First-principles data

Crystal & Space group & Case & Theory & Remark & Result & expt. \\
\hline
silver metaborate & I-42d & - & HLE17 & - & electron effective mass m* 0.49 m₀ & - \\
ordered Ba$_{0.5}$Sr$_{0.5}$Cl$_2$ & R-3m & - & HSE06 hybrid DFT & - & hole conductivity effective mass (directional harmonic mean) 1.227 m₀; modulus of rigidity (Hill average) 12.81 GPa; polycrystalline Young's modulus (Hill) 34.01 GPa; elastic stiffness constant C$_{11}$ 48.17 GPa; elastic stiffness constant C$_{12}$ 23.66 GPa; elastic stiffness constant C$_{13}$ 26.37 GPa & - \\
Cu3Au-type HfPt$_3$ & - & - & PET-OMat-S (machine-learned potential) & - & heat of formation -1.09 eV/atom & HfPt3 (P63/mmc): formation enthalpy = -513 kJ/mol, or -1.33 eV/atom (298 K) \\
Ag$_4$Al$_4$S$_5$O$_3$ & P1 & - & HSE06 hybrid DFT & - & calculated energy gap 1.96 eV & - \\
strontium aluminum niobate & I4/m & -1.2% uniaxial strain along [110] & HSE06 hybrid DFT & - & calculated energy gap 4.58 eV & - \\
magnesium copper indium sulfide (Mg$_2$CuInS$_4$) & I-42m & - & r2SCAN meta-GGA & - & a 5.609 Å; unit-cell parameter c 11.16 Å; crystallographic density D$_x$ 3.361 g/cm^3; mean distance to the closest neighbouring atom 2.379 Å & - \\
barium calcium ruthenium oxide (Ba$_3$CaRu$_2$O$_9$) & P-3m1 & - & vdW-DF-cx+U & - & average DOS within approximately ±0.4 eV of the Fermi level 0.623 states/eV per atom & - \\
β-gallium oxide & C2/m & +3% biaxial strain in the (010) plane & r2SCAN meta-GGA & without LO-TO splitting & highest optical phonon frequency at Γ 710 cm^-1 & unstrained Ga2O3 (monoclinic beta, C2/m): highest zone-centre phonon = 766.7 cm⁻¹ (single crystal, 300 K, Raman scattering) \\
Nb2MoRu & P4/mmm & - & vdW-DF2 & - & lowest zone-center optical phonon frequency (negative if imaginary) 128.8 cm^-1 & - \\
yttrium niobium boride (YNb$_2$B$_6$) & P6/mmm & - & MACE-MPA-0 (machine-learned potential) & - & volume 10.2 Å³ per atom & - \\
tungsten gallium carbide (W$_2$GaC) & R3m & - & SevenNet-0 (machine-learned potential) & - & lowest zone-center optical phonon frequency (negative if imaginary) 66.45 cm^-1 & - \\
AlB$_2$P$_2$Sb & P3m1 & - & DFT-LDA & - & hole conductivity effective mass (directional harmonic mean) 0.293 m₀ & - \\
Sc-Ni-Cu compound Sc$_3$NiCu$_2$ & Cmmm & at 6 GPa & r2SCAN meta-GGA & - & a 4.463 Å; b-axis length 13.34 Å; unit-cell parameter c 3.151 Å; crystallographic density D$_x$ 5.676 g/cm^3; mean distance to the closest neighbouring atom 2.705 Å; shortest Ni nearest-neighbour distance 2.682 Å & - \\
barium cobalt gold nitride (Ba$_2$CoAuN) & P4/mmm & - & HSE06 hybrid DFT & - & heat of formation -0.36 eV/atom & - \\
CsCdAs & P4/nmm & - & SevenNet-0 (machine-learned potential) & - & volume 34.2 Å³ per atom & - \\
cubic boron phosphide & - & - & HSE06 hybrid DFT & - & calculated energy gap 2.01 eV & band gap = 2.2 eV (powder, optical spectroscopy) \\